Computed values

* AlIn$_{2}$ScN$_{4}$ (Amm2), Cd$_{\mathrm{Sc}}$ defect, 1 out of 4: HSE calculated width of the largest electronic gap close to E$_{F}$ 1.021 eV, calculated energy gap between occupied and unoccupied states 0.627 eV, cell spin magnetic moment 1 μ_B, maximum spin magnetic moment on a single atom 0.316 μ_B
* Hf4TaN4 (I4/m), (001) surface, 6.8 Å film: WC average DOS within approximately ±0.2 eV of the Fermi level 0.489 states/eV per atom
* monoclinic gallium sesquioxide, Ni$_{\mathrm{Ga}}$ defect (6-fold site), Ni doping level: 25%: r2SCAN+rVV10 cell spin magnetic moment 1 μ_B, maximum spin magnetic moment on a single atom 0.922 μ_B
* AgPdO$_{2}$ (C2/m), (100)-oriented surface, film thickness 5.7 Å: MS0 calculated energy gap 0.42 eV
* SnY$_{8}$Sb$_{3}$Te$_{4}$ (R-3m), neutral V$_{\mathrm{Y}}$ defect (next to 3 Sb and 3 Te), 32-atom supercell, referenced to the pure elements: PET-OMAD-S (machine-learned potential) energy of formation 2.29 eV
* Ba2SnBiO6 (Fm-3m), neutral Sn vacancy, 40-atom cell, from the pure elements: GGA-PBEsol energy of formation 5.49 eV
* Ba2PdSe (R-3m): DFT-LDA (remark: doubtful) CBM effective mass 0.20 m_0
* Ga$_{4}$NiRh$_{2}$La (R-3m), neutral Ga$_{\mathrm{Ni}}$ defect, 32-atom supercell, referenced to the pure elements: HSE (remark: doubtful: it includes the strain energy of another functional's geometry) energy of formation 1.79 eV
* YSc2PtGa3Ge2 (Amm2), neutral H interstitial, 36-atom cell: r²SCAN average DOS within approximately ±0.4 eV of the Fermi level 0.387 states/eV per atom
* perovskite calcium titanium trioxide (Pnma): TM calculated width of the largest electronic gap close to E$_{F}$ 2.550 eV, calculated energy gap between occupied and unoccupied states 2.550 eV; vs experiment: band gap 3.4 eV (single crystal)
* Ga4Al4As5Sb3 (P3m1), Sn substituting for Ga (site 2 of 4), 1 in 12: vdW-DF-cx (remark: doubtful) cell spin magnetic moment 0.237 μ_B, maximum spin magnetic moment on a single atom 0.041 μ_B
* Al$_{2}$B$_{5}$N$_{7}$ (C2): r²SCAN calculated width of the largest electronic gap close to E$_{F}$ 4.230 eV, calculated energy gap between occupied and unoccupied states 4.230 eV
* RaCa2Sb2 (P-3m1): PET-MAD-S 1.6 (machine-learned potential) K$_{0}$ 32 GPa
* Al$_{3}$PtMg$_{3}$Ge$_{2}$ (P-62m), (10-10)-oriented surface, film thickness 5.8 Å: r2SCAN+SOC average DOS within approximately ±0.2 eV of the Fermi level 0.320 states/eV per atom
* SnIn$_{2}$Ni$_{5}$ (Cmmm): HSE calculated energy gap 0.00 eV
* Ca$_{5}$N$_{2}$SeS (Cm): GGA-PBEsol average volume per atom 20.7 Å^3/atom
* Sn$_{2}$InPd$_{2}$RhY$_{3}$ (Amm2), (010)-oriented surface, film thickness 6.6 Å: r²SCAN surface energy per unit area 1.35 J/m2
* PbReF6 (R-3), neutral F interstitial, 32-atom cell, from the pure elements: SevenNet-0 (machine-learned potential) energy of formation -2.94 eV
* nickel(IV) oxide (NiO$_{2}$) (P6$_{3}$mc), atomically thin sheet, 4L: optPBE-vdW cleavage energy E$_{cl}$ 0.39 J/m2
* Ge$_{2}$Bi$_{3}$SbTe$_{8}$ (Cm): r2SCAN+rVV10 (remark: doubtful: it includes the strain energy of another functional's geometry) formation energy -0.15 eV atom⁻¹
* Nb$_{4}$GeSe$_{8}$ (C2/m), atomically thin sheet, 1L nanosheet: PET-OMat-S (machine-learned potential) (remark: doubtful: it includes the strain energy of another functional's geometry) formation energy -0.76 eV atom⁻¹
* Zn$_{2}$Au$_{2}$Pd$_{5}$ (C2/m): GGA-PBEsol average volume per atom 14.8 Å^3/atom
* Mg$_{3}$SSe$_{2}$ (Cc), Cl$_{\mathrm{S}}$ defect, 1 out of 6: MS0 (remark: doubtful: it includes the strain energy of another functional's geometry) substitution energy 2.10 eV
* SrSiAs$_{2}$O$_{8}$, slab model of the (100) surface, slab thickness of about 12 Å, indexed in the ordered cell, O atoms nearest the surface replaced with Se: GGA-PBEsol nearest-neighbor distance averaged over all atoms 1.815 Å, geometric thickness (center to center of the outermost atoms) 12.63 Å, substituent–host nearest-neighbor distance in the film 2.445 Å
* InPd$_{2}$Mg$_{3}$ (P4/mmm), (110)-oriented surface, film thickness 6.6 Å: HSE average DOS within approximately ±0.2 eV of the Fermi level 0.250 states/eV per atom
* Au$_{2}$Sr$_{2}$Sb (Immm): PET-MAD-S 1.6 (machine-learned potential) K$_{0}$ 48 GPa
* FeSrCaBaO$_{6}$ (I-4): MS-PBEl (remark: doubtful: it includes the strain energy of another functional's geometry) E$_{mix}$ (ref. Ba$_{2}$SrFeO$_{6}$ and Ca$_{2}$SrFeO$_{6}$, both I4/m) 22.97 meV per atom
* InY$_{2}$P (R-3m): HSEsol average DOS within approximately ±0.4 eV of the Fermi level 0.378 states/eV per atom
* MoZrCN (P3), neutral Mo$_{\mathrm{Zr}}$ defect (3-fold site), supercell of 36 atoms: r²SCAN mean outward relaxation of the nearest neighbours around the defect -0.188 Å, maximum atomic displacement in the host lattice 0.188 Å
* Hf2Se (P63/mmc), (10-10) surface, 11.8 Å film: GGA-PBEsol surface energy per unit area 2.24 J/m2
* potassium hexafluoroosmate(V) (KOsF$_{6}$) (R-3): r²SCAN unit-cell edge length a 7.394 Å, c-axis lattice parameter 7.324 Å, theoretical density 4.932 g/cc, nearest-neighbor distance averaged over all atoms 2.016 Å, closest atom–atom distance 1.900 Å; vs experiment: a = 7.487, c = 7.487 Å (rhombohedral, X-ray powder diffraction)
* MgPb2SSe2 (P3m1), (11-20) surface, 4.1 Å film: GGA-PBEsol IP 5.24 eV